Na3SeH (Pm-3m): calculated and measured properties

Lattice constant a: experiment: 4.559 Å (cubic antiperovskite, 300 K, synchrotron powder XRD) | calculated: hybrid DFT (HSE06) 4.513 Å; DFT (PBEsol) 4.499 Å; DFT (r2SCAN) 4.498 Å